crystal, symmetry, system, theory, remark, result, experimental value
orthorhombic ordered W0.75Mo0.25S1.5Se0.5, Imm2, +2% biaxial strain in the (010) plane, LDA, -, computed band gap 0.48 eV, -
Nb4AsP3, Cm, -, rSCAN, -, computed band gap 0.00 eV, -
Ga5AlP6, Pm, -1.5% biaxial strain in the (001) plane, PBEsol, -, maximum first-shell bond length around phosphorus 2.361 Å; ε_zz (z normal to the (001) plane) 0.734 %, -
rhombohedral ordered Hf0.25Zr0.25Ti0.5N, R3m, -, PBE, -, ΔE_f -1.71 eV/atom, -
rhombohedral NbTaCSi, R3m, -, PET-OMat-S (machine-learned potential), -, ΔE_f -0.41 eV/atom, -
rhombohedral HfZrGeN, R3m, "+3% uniaxial strain along [0001], other dimensions held", PBEsol, -, mean density of states in a window of roughly ±0.2 eV centred on E_F 0.406 states/eV per atom; mean Fermi velocity ⟨v_F⟩ 6.215 10⁵ m/s; uniaxial normal stress (compression negative) 6.538 GPa, -
SnN, Fm-3m, -, PBEsol, -, mass density 7.788 g/cm^3; average distance from each atom to its closest neighbor 2.419 Å; lattice parameter a 4.837 Å; mean bond length between the Sn site and its 6 nearest neighbours 2.419 Å, -
PtTe2, -, sheet, HSE06, -, "computed direct gap E_g,dir 1.531 eV", -
orthorhombic AlSc2N3, Immm, -, SevenNet-l3i5+D3(BJ) (machine-learned potential), -, modulus of rigidity (Hill average) 139.9 GPa; polycrystalline Young's modulus (Hill) 342.2 GPa, -
trigonal ordered In0.75Ga0.25Se, P3m1, +1.5% uniaxial strain along [1-100], PBE+D3(BJ), -, cell volume per atom 28.4 Å^3/atom, -
GeSe2, P42/nmc, on the lattice of GeS2, PBE+D3(BJ), -, average distance from each atom to its closest neighbor 2.350 Å; mean bond length between the Se site and its 2 nearest neighbours 2.350 Å, -
Sn2MgO3, -, 2D sheet, r2SCAN, -, electron effective mass 0.82 m0, -
orthorhombic Al2Ti, Cmmm, -1% uniaxial strain along [010], PBEsol, -, mean density of states in a window of roughly ±0.2 eV centred on E_F 0.449 states/eV per atom, -
YGaN2, P4/mmm, on the lattice of YInN2, AM05, -, mean Fermi velocity ⟨v_F⟩ 3.346 10⁵ m/s, -
cubic Ti, Fm-3m, -, PBE, -, bulk modulus B_0 107 GPa, Ti (P63/mmc): bulk modulus = 105 GPa
purple plague (Al2Au), Fm-3m, "+1.6% uniaxial strain along [001], other dimensions held", PBE+D3(BJ), -, mean density of states in a window of roughly ±0.2 eV centred on E_F 0.304 states/eV per atom; mean Fermi velocity ⟨v_F⟩ 10.87 10⁵ m/s; energy relative to the unstrained structure 2.007 meV per atom; uniaxial normal stress (compression negative) 2.250 GPa, -
orthorhombic Ni2CoMn, Pmm2, -1.5% biaxial strain in the (001) plane, PBEsol, -, mean density of states in a window of roughly ±0.4 eV centred on E_F 1.288 states/eV per atom; spin polarisation in the vicinity of the Fermi level 24.63 %; largest on-site spin moment 2.825 μB; energy relative to the unstrained structure 4.244 meV per atom; mean biaxial stress (tension positive) -4.553 GPa, -
tetragonal ordered Mg0.5Cd0.25Zn0.25S, P4mm, at 3 GPa, PET-OMAD-S (machine-learned potential), -, cell volume per atom 17.1 Å^3/atom, -
rhombohedral MoNb3O6, R3, -, CHGNet 0.3.0 (machine-learned potential), -, lowest zone-centre optic mode frequency (negative when imaginary) -75.33 1/cm, -
MoSi2-type Au2Al, I4/mmm, -, PBEsol, without LO-TO splitting, highest-frequency Γ mode without LO–TO splitting 201 1/cm, -
tetragonal GaRuLa2O6, P4/mmm, at 3 GPa, PBEsol, -, computed band gap 0.00 eV, -
h-BN, -, started as P63/mmc, rev-vdW-DF2, -, cell volume per atom 9.0 Å^3/atom, volume = 9.04 Å³/atom (diffraction)
rhombohedral Bi2Pt2ZrSr, R3m, "+2.25% biaxial strain in the (0001) plane, other dimensions held", RPBE, -, mean density of states in a window of roughly ±0.2 eV centred on E_F 0.119 states/eV per atom, -
monoclinic In4N2PSb, Cm, +2% biaxial strain in the (001) plane, r2SCAN, -, lattice parameter a 13.84 Å; length of lattice vector b 3.893 Å; c-axis lattice parameter 6.797 Å; mass density 5.893 g/cm^3; average distance from each atom to its closest neighbor 2.318 Å; minimum distance from Sb to its nearest neighbors 2.723 Å, -